Cr3 Li2 Ni1 O8 in R3̄m; PBE+U; formation energy -2.0 eV per atom
Ga5AlP6 in P3m1; WC; theoretical band gap 1.3 eV
As3 Ga5 P1 Sb1 in R3m; DFT-PBEsol; formation energy -0.3 eV per atom
O6 Pb2 Sn1 Ti1 in Pmm2; DFT-PBEsol; hole mass (harmonic mean over directions) 0.557 m_e
ordered LiMg₀.₅Cd₀.₅ in Fm3̄m; MS2; formation energy -0.2 eV per atom
Cs2SiP2 in Ibam, -0.5% uniaxial strain along [010]; PET-OMat-S (machine-learned potential); volume 34 Å³ per atom [lab value: unstrained Cs2SiP2 (Ibam): volume = 32.66 Å³/atom (diffraction)]
In6 N5 P1 in Cm; PET-MAD-S 1.6 (machine-learned potential); elastic Debye temperature 349.3 K
Co1 In3 in P4₂/mnm; SCAN; density of states within about 0.4 eV of the Fermi level 0.395 states/eV per atom
Mo1 S4 Zr1 in P6̄m2, -2.4% (0001) biaxial strain, out-of-plane dimension fixed; PBE+D3(BJ); energy relative to the unstrained cell 16.58 meV/atom; mean in-plane stress, positive in tension -6.004 GPa
Pb2InNbO6 in P4/mmm; DFT-PBEsol (remark: doubtful); mean electron effective mass 0.44 electron masses
Pb3 Te4 Zn1 in Cmmm; PET-MAD-S 1.6 (machine-learned potential); volume 32 Å³ per atom
Mo1 O8 V3 in Cm, 12 GPa; vdW-DF-C09; theoretical band gap 0.0 eV
Co1 Mo1 Si1 in P6̄2m, uniaxial strain ε = +0.75% along [112̄0]; DFT-PBE; density of states within about 0.2 eV of the Fermi level 1.104 states/eV per atom; energy relative to the unstrained cell 0.570 meV/atom; uniaxial stress, positive in tension 1.995 GPa
C1 N1 Ru1 Ta1 in P6₃mc; DFT-r2SCAN; volume 13 Å³ per atom
Be1 O2 Zn1 in P3m1, uniaxial strain ε = -0.5% along [11̄00]; DFT-PBE; volume 10 Å³ per atom
Al1 Mo3 W2 in Pm, under biaxial strain of -1% in the (100) plane; PET-MAD-S 1.6 (machine-learned potential); volume 15 Å³ per atom